Simulation summary

high cristobalite (SiO2) by DFT (PBEsol) → volume per atom 17.1 Å³ per atom [lab value: volume 15.04 Å³/atom (diffraction)]